Within DFT-PBEsol, HfZrCo2Ni2Zn2 (space group P-4m2) is found to have a density of states within about 0.2 eV of the Fermi energy of 0.766 states/eV per atom. NaInAs (space group C2/m) was studied in DFT-HSE06, where its calculated band gap equals 0.72 eV. Within DFT-PBEsol, CsRbP2O5 (space group P1) is found to have an atomic volume of 20.6 Å3/atom. Cs2NaBi (space group P63/mmc) was studied in PET-MAD-S 1.6 (machine-learned potential) (remark: without LO-TO splitting), where its ω_max(Γ) equals 126 cm-1. B4NP2As (space group Pm) was studied in DFT-PBEsol, where its volumetric mass density equals 3.837 g/cm³, its avg. NN distance rNN equals 1.788 angstrom, its unit-cell edge length a equals 5.091 angstrom, its b lattice parameter equals 3.079 angstrom, its lattice parameter c equals 5.360 angstrom and its lattice angle β of the conventional cell equals 90.17 degrees. Within DFT-HSE06, Fe3B (space group I-42m) (-3.6% biaxial strain in the (100) plane) (remark: doubtful) is found to have a strain energy of 19.11 meV/atom and a ⟨σ∥⟩ (tension positive) of -9.176 GPa. Within DFT-r2SCAN, YZrNO2 (space group I212121) is found to have a CBM effective mass of 0.59 m_0. Within DFT-PBEsol, Sc3As2Se (space group P63/mmc) is found to have a density of states within about 0.4 eV of the Fermi energy of 0.310 states/eV per atom. C4H12F4O2Se2Sn2 (space group P-1) (at 2 GPa) was studied in B1WC, where its calculated min. direct gap equals 4.922 eV. Within DFT-PBEsol, Ta7Co6 mu phase (+1% biaxial strain in the (0001) plane) is found to have a density of states within about 0.4 eV of the Fermi energy of 1.027 states/eV per atom, a strain energy of 3.685 meV/atom and a ⟨σ∥⟩ (tension positive) of 4.337 GPa. GeS2 (space group P42/nmc) was studied in DFT (LDA), where its shear modulus (VRH average) equals 21.25 GPa, its isotropic Young's modulus in the Voigt–Reuss–Hill (VRH) scheme equals 54.36 GPa, its C11 equals 161.7 GPa, its C12 equals 2.46 GPa and its C13 equals 19.84 GPa. When GeS2 (amorphous) is measured, the shear modulus is 8.9 GPa and the Young's modulus is 20 GPa. Within DFT-r2SCAN, Ba3RhC3N3 (space group P63/m) (at 6 GPa) is found to have a unit-cell edge length a of 8.984 angstrom, a lattice parameter c of 5.630 angstrom, a volumetric mass density of 5.004 g/cm³, an avg. NN distance rNN of 1.720 angstrom, a shortest C–neighbor distance in the first coordination shell of 1.227 angstrom and a longest C bond length in the first coordination shell of 1.227 angstrom. As measured, Ba3RhC3N3 (P63/m) at ambient pressure has a = 9.233, c = 5.816 Å (293 K, synchrotron powder diffraction). LiScHf2O6 (space group R3) (on the lattice of LiScPb2O6) was studied in N12-SX, where its calculated band gap equals 6.42 eV. C4H6N6S3 (space group C2/c) was studied in r²SCAN+D3(BJ) (remark: doubtful), where its CBM effective mass equals 4.77 m_0. Fe2Pt7 (space group Fmmm) was studied in PBEsol+SOC, where its calculated band gap equals 0.00 eV. Within DFT (LDA), CoCuAuNi2 (space group P4mm) is found to have a calculated band gap of 0.00 eV. Re2MoSe4Te2 (space group P3m1) was studied in PET-OMat-S (machine-learned potential) (remark: doubtful: it includes the strain energy of another functional's geometry), where its enthalpy of formation equals -0.16 eV per atom. As4Se2S3 (space group C2/c) was studied in HSE06+D3(BJ) (remark: doubtful: it includes the strain energy of another functional's geometry), where its enthalpy of formation equals -0.07 eV per atom. Within DFT-r2SCAN, Pb8Si7C (space group R3m) is found to have a calculated band gap of 0.00 eV. TaRhNi4 (space group F-43m) was studied in DFT-PBEsol, where its bulk modulus K equals 263 GPa. Within sX-LDA, C23H11F5O2S2 (space group P-1) is found to have a calculated band gap of 1.81 eV. Within DFT-PBEsol, HfTiZr2Ta4Ge4 (space group P4mm) (-1% uniaxial strain along [100]) is found to have a calculated band gap of 0.00 eV. Within DFT (LDA), YCrPt6 (space group P4/mmm) is found to have a lowest ω_opt(Γ) (< 0 if imaginary) of 85.03 cm-1. Within DFT-r2SCAN, Ca2Cu3AlGe4 (space group P-4m2) is found to have an atomic volume of 17.6 Å3/atom.